Computed values

Formula, Space group, System, lab value, Theory, Remark, Result
InGaZnO4, R3m, +0.75% biaxial strain in the (0001) plane, unstrained InGaZnO4 (R-3m): band gap = 3.5 eV (single crystal), RPBE, -, "calculated direct gap E_g,dir 1.274 eV"
Rb4ZrSe4, P-43m, -1% biaxial strain in the (110) plane, -, PET-OMat-S (machine-learned potential), -, E(ε) − E(0) 0.603 meV per atom; mean in-plane normal stress in the tension-positive convention -0.250 GPa
tetragonal SnSiGe2, P-4m2, -, -, revPBE, doubtful: the gap is so narrow that the bands may be crossed or inverted, calculated band gap 0.10 eV
L12 CuAu3, -, "biaxial ε_∥ = +0.5%, (001) plane", unstrained CuAu3 (Pm-3m): volume = 17.07 Å³/atom (diffraction), PET-OMat-S (machine-learned potential), -, volume per atom 16.5 Å³/atom